Simulation summary

ZrPtS4 [P2/m], -0.8% biaxial strain in the (100) plane
functional: PBE+D3(BJ)-ATM
strain energy: 1.139 meV per atom
mean in-plane normal stress in the tension-positive convention: -1.152 GPa

In5N2As3 [C2, no. 5], -1.5% (001) biaxial strain
functional: LDA
atomic volume: 21.5 A^3/atom

CuPt-type In0.5Ga0.5P, pressure: 1.5 GPa
functional: AM05
atomic volume: 22.8 A^3/atom

CoPt2Ni [P3m1, no. 156], +3% (0001) biaxial strain
functional: PBEsol
a: 2.744 angstrom
lattice parameter c: 8.290 angstrom
mass density: 15.60 g/cm3
mean NN distance: 2.495 angstrom
shortest bond length from Pt to its first coordination sphere: 2.578 angstrom
longest Pt bond length in the first coordination shell: 2.865 angstrom

TaWN2 [Imm2, no. 44], +1.5% (001) biaxial strain
functional: PET-MAD-S 1.6 (machine-learned potential)
atomic volume: 10.6 A^3/atom

Ti [P6/mmm, no. 191], +1% strain applied along the [11-20] axis
functional: PET-OMAD-S (machine-learned potential)
atomic volume: 16.5 A^3/atom
measured: unstrained Ti (P63/mmc): volume 17.66 Å³/atom (diffraction)

MgMnTe4 [P21/c, no. 14]
functional: PBEsol
atomic volume: 24.3 A^3/atom

ordered PbS0.5Se0.5 [P2/m, no. 10], -1% (010) biaxial strain
functional: PBEsol
atomic volume: 26.7 A^3/atom